Simulation summary

Q: What does r2SCAN+rVV10 give for orthorhombic Ti4PdAg in #65?
A: The ΔEf is -0.24 eV/atom.

Q: What does r2SCAN+D3(BJ) give for tetragonal MgSc2SiN4 in #121?
A: The ΔEf is -1.57 eV/atom.

Task: estimate the HSE06 result for tetragonal CaCoSn in #129.
Answer: ΔEf -0.46 eV/atom

Task: estimate the MACE-MPA-0 (machine-learned potential) result for hexagonal BaLiSn in #194.
Answer: ΔEf -0.46 eV/atom

Task: estimate the PET-OMat-S (machine-learned potential) result for tetragonal BaEu4Na in #123.
Answer: ΔEf 0.04 eV/atom

Task: estimate the SevenNet-0 (machine-learned potential) result for rhombohedral Cu3S2Se in #160.
Answer: ΔEf -0.17 eV/atom

Task: estimate the PET-OMAD-S (machine-learned potential) result for monoclinic In3GaNAs3 in #8.
Answer: ΔEf -0.02 eV/atom

Q: What does r2SCAN+D3(BJ) give for trigonal lithium monosilicide in #156?
A: The ΔEf is -0.12 eV/atom.
In experiments on LiSi (I41/a), the formation enthalpy is -36.61 kJ/mol (powder, 298 K).

Q: What does TM give for MgHfIrAl in F-43m?
A: The ΔEf is -0.61 eV/atom.

Q: What does r2SCAN+SOC give for Ca3YAl8 in P3m1?
A: The ΔEf is -0.40 eV/atom.

Q: What does AM05 give for orthorhombic Mo2Cu3Ag3 in #38 (remark: doubtful: it includes the strain energy of another functional's geometry)?
A: The ΔEf is 0.61 eV/atom.

Task: estimate the TPSS result for orthorhombic Rh2CdIn3 in #69 (remark: doubtful: it includes the strain energy of another functional's geometry).
Answer: ΔEf -0.27 eV/atom

Q: What does SevenNet-0 (machine-learned potential) give for orthorhombic Pd4Cu2InSn in #65?
A: The ΔEf is -0.41 eV/atom.

Task: estimate the vdW-DF2 result for orthorhombic ZnCd2S2Se in #44.
Answer: ΔEf -0.75 eV/atom

Q: What does r²SCAN give for LaZrNbO6 in P312?
A: The ΔEf is -3.46 eV/atom.

Q: What does vdW-DF give for trigonal NbSi2C3 in #156?
A: The ΔEf is -0.05 eV/atom.